Calculated properties

| Formula | Space group | Theory | Remark | ΔHf [eV/atom] | experiment |
|---|---|---|---|---|---|
| ZnMn₂S₄ | Fd3̄m | PET-OMat-S (machine-learned potential) | - | -0.63 | - |
| CsCl-type CoSi | Pm-3m | WC | doubtful: it includes the strain energy of another functional's geometry | -0.48 | CoSi (P213): formation enthalpy = -100 kJ/mol (298 K) |
| Sn₂Bi₂Se₅ | Cm | DFT-r2SCAN | - | -0.39 | - |
| W₂Nb₃ | Fmmm | DFT-r2SCAN | - | -0.02 | - |
| W₃ReO₁₂ | Im3̄m | DFT-PBEsol | doubtful: it includes the strain energy of another functional's geometry | -2.05 | - |
| W2MoReSe8 | Pmm2 | LAK | doubtful: it includes the strain energy of another functional's geometry | -0.42 | - |
| ZrPbTe₄ | Cmc2₁ | optB88-vdW | doubtful: it includes the strain energy of another functional's geometry | -0.49 | - |
| CoAl | R-3m | DFT (LDA) | doubtful | -0.29 | CoAl (Pm-3m): formation enthalpy = -110 kJ/mol, or -0.56 eV/atom (thermochemical measurement) |